At the DFT-PBEsol level, Ga$_{2}$AlN$_{3}$ (Cm) shows an average distance from the Ga site to its 4 nearest neighbors of 1.944 angstrom.

At the DFT-PBEsol level, YGeNO$_{2}$ (I2$_{1}$2$_{1}$2$_{1}$) shows a volume of 10.8 Å^3/atom.

According to MACE-MPA-0 (machine-learned potential), SrTlO$_{6}$Cl (P312) has a formation energy per atom of -0.58 eV atom⁻¹.

At the HSE06+D3 level, C$_{11}$H$_{24}$Cl$_{6}$In$_{2}$Te$_{2}$ (P$\bar{1}$) shows a calculated lowest direct band-gap energy E$_{dir}$ of 4.642 eV.

At the DFT-PBEsol level, PdRuSi$_{2}$ (P4mm) shows a volume of 13.5 Å^3/atom.

According to DFT-PBEsol, Ti$_{2}$MnFe (Fm$\bar{3}$m) has a unit cell dimension a of 5.849 angstrom, a theoretical density of 6.854 g/cm3 and a mean nearest-neighbour (NN) spacing of 2.533 angstrom.

Experimentally, unstrained TiFe2Ga (Fm-3m) has a volume of 12.54 Å³/atom (diffraction). According to DFT-r2SCAN, TiFe2Ga (Fm-3m) (+1.5% biaxial strain in the (001) plane) (remark: doubtful) has a volume of 13.4 Å^3/atom.

According to TM, TiZnMg$_{2}$ (P4/mmm) has a volume of 17.5 Å^3/atom.

According to DFT-PBEsol, LaSH (P$\bar{6}$m2) has a stiffness matrix element C13 of 36.96 GPa, a stiffness matrix element C33 of 168.5 GPa, a stiffness matrix element C44 of 47.63 GPa, a ν (Hill average) of 0.240, a longitudinal wave speed c$_{L}$ in a polycrystal of 5.435 km s⁻¹ and a transverse sound velocity v$_{t}$ of the polycrystalline aggregate of 3.177 km s⁻¹.

Measurements on PtSn2 (Fm-3m) find a volume of 22.19 Å³/atom (diffraction). According to PET-OMat-S (machine-learned potential), fluorite-type PtSn$_{2}$ has a volume of 23.4 Å^3/atom.

According to CHGNet 0.3.0 (machine-learned potential), Sr$_{4}$AgCu$_{3}$ (Pmm2) ([100] axis strained uniaxially by +0.5%) has a ΔE vs. the undeformed cell of 0.046 meV per atom and a σ (uniaxial, tension positive) of 0.100 GPa.

At the TPSS level, Hf$_{2}$SnGeO$_{8}$ (Immm) shows a calculated band gap of 2.19 eV.